DFT results

compound & space group & case & theory & computed energy gap [eV] & measured \\
\hline
BN & P-6m2, hexagonal & +0.8% biaxial strain in the (0001) plane & DFT-LDA & 4.12 & unstrained BN (P-6m2): optical gap = 6.04 eV (deep-UV cryogenic micro-photoluminescence of the exciton) \\